With DFT (LDA), we obtain for NiRu (P4/mmm) an enthalpy of formation of 0.2 eV atom⁻¹.
Calculations on CaCl2-type CaBr2 (Pnnm) with PBE0 yield a calculated minimum direct band gap of 6.740 eV.
With DFT-r2SCAN, we obtain for ordered MgGe0.5Si0.5O3 (R3) (biaxial ε_∥ = +0.5%, (0001) plane) an average electron effective mass of 0.41 m₀.
Calculations on PbHgS2 (R3m) with MACE-MPA-0 (machine-learned potential) yield an enthalpy of formation of -0.2 eV atom⁻¹.
Calculations on FeSe2 (P-3m1) with DFT (LDA) (remark: not the ground state; doubtful: it includes the strain energy of another functional's geometry) yield an E − E(Pnnm) of 216.0 meV/atom.
Calculations on laffittite (AgHgAsS3) (biaxial ε_∥ = -0.5%, (001) plane) with PBE+D3(BJ) yield an average electron effective mass of 0.54 m₀.
Calculations on a 2D sheet of ZrPtS2Se2 with HSE06@PBE yield a calculated E_gap of 1.2 eV.
In the lab, unstrained LaNbO4 (C2/c) shows a volume of 13.95 Å³/atom (diffraction). With MACE-MPA-0 (machine-learned potential), we obtain for m-LaNbO4 (biaxial ε_∥ = -0.5%, (010) plane) a volume of 14 A^3/atom.